CaCd₂As₂ (P3̄m1), -1.5% biaxial strain in the (0001) plane
functional: PBEsol+D3
average volume per atom: 22 Å3/atom
measured: unstrained CaCd2As2 (P-3m1): volume 23.99 Å³/atom (diffraction)

Cs2O (Pnma)
functional: HSE06
theoretical minimum direct band gap: 2.796 eV
measured: Cs2O (R-3m): smallest direct gap 2.2 eV (powder, 4.2 K, optical absorption)

Rb₂Ni₃S₄ (Fmmm), -1.5% uniaxial strain along [010]
functional: LAK
theoretical minimum direct band gap: 1.418 eV

MgGaScO4 (Imma), on the lattice of MgGaAlO4
functional: LDA
electron effective mass: 0.41 m_e

Li₂CuTeS₃I (Cm)
functional: WC
electron effective mass: 0.39 m_e

ordered Sn₀.₂₅Ge₀.₇₅Te (Pm)
functional: SevenNet-l3i5 (machine-learned potential)
average volume per atom: 30 Å3/atom

TiSiO₄ (Cmmm), +1.6% biaxial strain in the (010) plane, other dimensions held
functional: PET-OMat-S (machine-learned potential)
frequency of the lowest Γ-point optical mode (negative values denote imaginary frequencies): -107.2 cm-1

ZnSnAl4O8 (C2/m)
functional: PBEsol
lattice parameter a: 10.09 Å
b: 6.019 Å
unit-cell parameter c: 5.810 Å
density: 4.705 g cm⁻³
⟨dNN⟩: 1.894 Å
conventional unit cell angle β: 122.8 °

Sr₂CuO₃ (Immm)
functional: MACE-MPA-0 (machine-learned potential)
average volume per atom: 15 Å3/atom
measured: volume 14.54 Å³/atom (diffraction)

Sn₂GeSeTe₂ (P3̄m1), -1.6% biaxial strain in the (0001) plane
functional: PBE
average of the two in-plane principal stresses (tension taken as positive): -1.031 GPa

ordered PtS₀.₅SeTe₀.₅ (P3m1)
functional: HSE06
theoretical energy gap: 0.0 eV

MoFeNi₂ (Pmmm), +3% biaxial strain in the (001) plane, other dimensions held
functional: MACE-MPA-0 (machine-learned potential)
strain energy: 29.45 meV per atom
average of the two in-plane principal stresses (tension taken as positive): 12.02 GPa